Calculated properties

formula & symmetry & case & functional & remark & result & experimental value \\
\hline
Y2TeO6 & R-3 & (10-11) slab, 19.5 Å film & DFT (PBE) & doubtful: it includes the strain energy of another functional's geometry & surface energy 0.72 J/m² & - \\
Ta4N5 & I4/m & neutral vacancy on the N sublattice (5-fold site), 36-atom cell & DFT (r2SCAN) & - & mean outward shift of the defect site's first shell of neighbours -0.044 Å; largest shift of a host atom 0.176 Å & - \\
Si-I & - & - & DFT (PBEsol) & - & calculated widest gap near the Fermi level 0.456 eV; calculated gap between filled and empty levels 0.456 eV & band gap = 1.12 eV (diamond structure) \\
AuCu2Sn & Ama2 & - & DFT (PBE) & - & formation energy -0.01 eV per atom & - \\
SnO2 & I4/m & - & rigid-ion Morse (force field) & - & volume 15.1 Å³ per atom & SnO2 (P42/mnm): volume = 11.92 Å³/atom (diffraction) \\
L10 NiPd & P4/mmm & - & DFT (PBEsol) & - & resistivity times mean free path, ρλ (mean over directions) 4.448 10⁻¹⁶ Ω m²; resistivity times mean free path, ρλ (in the basal plane) 4.414 10⁻¹⁶ Ω m²; resistivity times mean free path, ρλ (along c) 4.519 10⁻¹⁶ Ω m² & - \\
CaPbS2 & R-3m & Sc atom occupying a Ca lattice site, 1 in 7 & MACE-MPA-0 (machine-learned potential) & - & substitution energy 0.62 eV & - \\
Ta3Ti & Cmmm & (010) slab, 7.0 Å film & DFT (PBE) & - & mean distance to the nearest neighbour 2.782 Å; distance between the film's outermost nuclei 4.542 Å; shortest distance between two atoms 2.761 Å & - \\
SrCaTiSnO6 & I-4 & - & SCAN & doubtful: it includes the strain energy of another functional's geometry & energy of mixing from SrCaTi2O6 and SrCaSn2O6 in the I-42m structure 4.023 meV/atom & - \\
MnSb & - & (10-10)-oriented film, about 10 Å thick, with Bi for the outermost Sb & WC & - & work function 4.33 eV & - \\
TaGeSi & I4mm & - & DFT (PBE) & - & lattice constant a 3.345 Å; lattice constant c 8.369 Å; density 9.987 g/cm³; mean distance to the nearest neighbour 2.734 Å; mean distance from Ta to its 10 nearest neighbours 2.753 Å & - \\
GaSBr & Pmmn & - & DFT-LDA & doubtful & hole mass (harmonic mean over directions) 0.646 m_e & - \\